First-principles data

InGa2As3 in Imm2, No. 44, at 2 GPa by PBEsol → volume 23.7 Å³ per atom
WSSe in R3m, No. 160 by r2SCAN+D3(BJ) → volume 19.2 Å³ per atom
CSi3 in P3m1, No. 156 by GFN1-xTB (tight binding) → volume 16.3 Å³ per atom
zinc-blende CdTe in F-43m, -2.4% biaxial strain in the (001) plane by SCAN → volume 33.9 Å³ per atom [experimental value: unstrained CdTe (F-43m): volume = 34.01 Å³/atom (diffraction)]
ordered Si0.5Ge2.5N4 in Pm, No. 6 by PET-OMat-S (machine-learned potential) → volume 12.3 Å³ per atom
Ga3AsSb2 in Imm2, No. 44 by PBE → volume 27.9 Å³ per atom
LuTiTeO6 in P312, No. 149 by PBE → volume 12.6 Å³ per atom
IrCoSi4 in R-3m, No. 166, at 1.5 GPa by PET-OMat-S (machine-learned potential) → volume 14.1 Å³ per atom
CrTiCN in R3m, No. 160 by PET-OMat-S (machine-learned potential) → volume 9.4 Å³ per atom
Sr2SnTiO6 in P4/mmm by r2SCAN → volume 12.7 Å³ per atom
ordered Ti0.5Hf0.5S2 in Cmmm, No. 65 by PET-OMAD-S (machine-learned potential) → volume 20.5 Å³ per atom
Mg4CBr4 in I4/mmm, at 6 GPa by SevenNet-l3i5 (machine-learned potential) → volume 18.7 Å³ per atom
Ba2ZrTiO6 in Pmm2, -0.5% biaxial strain in the (010) plane by rigid-ion Morse (force field) (remark: doubtful) → volume 13.8 Å³ per atom
TiSi3O8 in R3m, No. 160, [1-100] axis strained uniaxially by -1.5% by PBEsol → volume 18.7 Å³ per atom
CaCuP in P6_3/mmc, No. 194, biaxial ε∥ = +0.75%, (0001) plane by PET-MAD-S 1.6 (machine-learned potential) → volume 18.5 Å³ per atom
sillimanite (Al2SiO5) in Pnma, +1.6% biaxial strain in the (100) plane by rigid-ion Morse (force field) → volume 10.2 Å³ per atom [experimental value: unstrained Al2SiO5 (Pnma): volume = 10.35 Å³/atom (diffraction)]